We ran r²SCAN+U+rVV10 on the (001) CuCr2O7 surface [P21, #4] and found that its ionization energy is 8.5 eV.
When Sc2Hf10Ga4C7Br [R-3m, #166] is calculated with DFT (r2SCAN), the density is 10.22 g/cm³, the energy above competing phases is 43 meV/atom, the cohesive energy is 6.68 eV/atom and the states at Fermi level is 0.24 per eV per atom.
We ran DFT (r2SCAN) on Sc4C2SbH2 [P63/mmc] and found that its bulk modulus is 112 GPa.
We ran PBE0 on Ni6V2O9 [P-31c, #163] and found that its largest atomic moment is 1.68 μB, its magnetisation is 0.00 T and its lead of parallel spins over the best other order is -40 meV per magnetic atom.
When Ho16HfCo31Si32 [P-42m, #111] is calculated with a learned potential, on a structure that the potential relaxed and DFT didn't, the volume by a learned potential, on a structure that it relaxed and DFT didn't is 14.56 Å³ per atom, the formation energy by a learned potential, on a structure that it relaxed and DFT didn't is -0.796 eV per atom and the energy above rivals by a learned potential, on a structure that it relaxed and DFT didn't is 26 meV per atom.
When Ti4NbSe8 [P-3m1, #164] is calculated with hybrid DFT (HSE06), the theoretical band gap is 0.0 eV.
When PbZn31S32 [P-43m, #215] is calculated with DFT (r2SCAN), the theoretical band gap is 1.8 eV.
When ZnMoO4 [C2/m, #12] is calculated with DFT (r2SCAN), the density is 4.65 g/cm³ and the cohesive energy is 5.05 eV/atom. Measurements on ZnMoO4 (P-1) find a density of 4.34 g/cm³.
When Rh3SbTe2 [P63/mmc, #194] is calculated with r²SCAN+rVV10, the bulk modulus is 148 GPa.
When Yb2TaN3 [C2/c] is calculated with hybrid DFT (HSE06), the theoretical band gap is 1.2 eV.
When K2Ti2O3Se2 [C2/m, #12] is calculated with derived from HSE06, and from the study of self-trapping (r²SCAN, with the carrier's self-interaction removed), with any spin-orbit correction, the theoretical band gap, with any spin-orbit shift, less the depth of the self-trapped hole's level is 1.45 eV.
We ran hybrid DFT (HSE06) on CsScSe2 [P63/mmc, #194] and found that its theoretical least direct gap is 3.00 eV and its theoretical band gap with spin-orbit coupling is 2.08 eV.
When Ti2NbBC2O [P-3m1] is calculated with DFT (r2SCAN), the shear modulus is 100 GPa and the Young's modulus is 239 GPa.
When Sr3P4O13 [P-1] is calculated with an estimate of Ce³⁺'s light (r²SCAN+U ΔSCF and a learned potential's force constants, scaled to measurement), the estimated energy of Ce³⁺'s 5d-4f emission is 3.75 eV.
We ran hybrid DFT (HSE06) on Tm4MgC2S2Br2 [P-3m1] (remark: 4f levels left out) and found that its theoretical band gap is 1.4 eV.
We ran hybrid DFT (HSE06) on Ac4Be3O9 [R32, #155] and found that its theoretical least direct gap is 5.57 eV and its theoretical band gap with spin-orbit coupling is 5.48 eV.
When ZnAlBO4 [Pnma, #62] is calculated with hybrid DFT (HSE06), the theoretical band gap is 6.3 eV.
When the (10-11) SrO surface [P63/mmc, #194] is calculated with DFT (r2SCAN), the adsorption energy of whole CH4 in r2SCAN is -0.19 eV.
We ran DFT (r2SCAN) on La2RhO4 [Cmce, #64] (remark: the magnetic order is undecided) and found that its largest atomic moment is 0.64 μB, its magnetisation is 0.11 T and its lead of parallel spins over the best other order is 0.0 meV per magnetic atom.
We ran DFT (r2SCAN) on the (102) surface of Be2GeSiN4 [I-4] (remark: may be polar) and found that its surface energy is 2.7 J/m².
When CdGa2Al2SiSb6 [I-42d, #122] is calculated with r²SCAN+rVV10, the volume is 29 Å³ per atom.
When BaLu2Te4 [Pnma, #62] is calculated with hybrid DFT (HSE06), the theoretical band gap is 1.4 eV.
We ran r²SCAN+rVV10 on the (100) MoTeSe surface [C2/m, #12] and found that its surface energy is 0.2 J/m².
When Ga15TcON15 [Cm] is calculated with DFT (r2SCAN), the volume is 12 Å³ per atom.